formula, symmetry, system, functional, remark, result, measured
AlInN2, P4/mmm, -, SCAN, -, calculated minimum direct band gap 2.619 eV, "Al0.5In0.5N (alloy, wurtzite, P63mc): optical gap 2.56 eV (film, sputtered on sapphire, degenerate n-type 10^20-10^21 cm-3, Burstein-Moss shifted)"
monoclinic Y3Sc2GaN6, "Cm, No. 8", -, DFT-r2SCAN, -, electron effective mass m* 0.27 m₀, -
rhombohedral TiMoCN, "R3m, No. 160", -, DFT-PBEsol, doubtful: it includes the strain energy of another functional's geometry, formation energy from the elements -1.0 eV per atom, -
WZ AlAs, -, -, PBEsol0, -, calculated electronic band gap 3.0 eV, AlAs (F-43m): band gap 2.16 eV
hexagonal LaAuIn, "P-62m, No. 189", -, PET-MAD-S 1.6 (machine-learned potential), -, V/N 25 Å3/atom, volume 24.79 Å³/atom (diffraction)
tetragonal HfVN2, "P4/mmm, No. 123", -, AM05, doubtful, near-E_F spin polarization 22.19 %; highest spin magnetic moment among all atomic sites 0.467 Bohr magnetons, -
hexagonal B2NP, "P-6m2, No. 187", -, DFT (LDA), -, formation energy from the elements 0.1 eV per atom, -
trigonal ordered Mg0.1Cd0.1Zn0.8Se, "P3m1, No. 156", (10-10) in-plane biaxial strain of -1.5%, DFT-r2SCAN, -, c-axis length 32.87 angstrom; ρ 5.173 g/cm³; ⟨d_NN⟩ 2.449 angstrom; shortest Se nearest-neighbour distance 2.427 angstrom; maximum distance from Se to its first-shell neighbors 2.618 angstrom; strain component in the direction normal to (10-10) 1.325 %, -
tetragonal YPdTlO4, "I4mm, No. 107", -, RPBE, doubtful: it includes the strain energy of another functional's geometry, formation energy from the elements -1.4 eV per atom, -
rhombohedral Ga2O3, "R-3, No. 148", -, DFT-PBE, -, bulk modulus 160 GPa, "Ga2O3 (β, C2/m): bulk modulus 202 GPa"
Cu, -, -, rVV10, doubtful, bulk modulus 141 GPa, bulk modulus 139 GPa (extrapolated to 0 K)
ordered Zr0.25Hf0.75S2, -, 2D slab, DFT-HSE06, -, calculated electronic band gap 2.1 eV, -
orthorhombic ordered Ta0.5Nb0.5C, "Imm2, No. 44", -, DFT-PBEsol, -, electronic density of states near the Fermi level (within about 0.2 eV) 0.812 states/eV per atom; Fermi velocity averaged over the Fermi surface 3.273 10⁵ m/s; Voigt–Reuss–Hill shear modulus 127.6 GPa; Young's modulus (Voigt–Reuss–Hill average) 335.1 GPa; Poisson's ratio (Hill) 0.313; polycrystalline longitudinal elastic wave velocity v_l 6.561 km/s, -
NaCl-type TlI, -, -, rSCAN, doubtful: it includes the strain energy of another functional's geometry, energy per atom referenced to the Cmcm structure -2.80 meV per atom, -
trigonal GaYN2, "P3m1, No. 156", -, GW (G0W0@PBEsol), -, calculated minimum direct band gap 1.738 eV, -
fluorite-type PtAl2, -, -, DFT (LDA), -, electronic density of states near the Fermi level (within about 0.2 eV) 0.394 states/eV per atom; Fermi velocity averaged over the Fermi surface 9.877 10⁵ m/s, -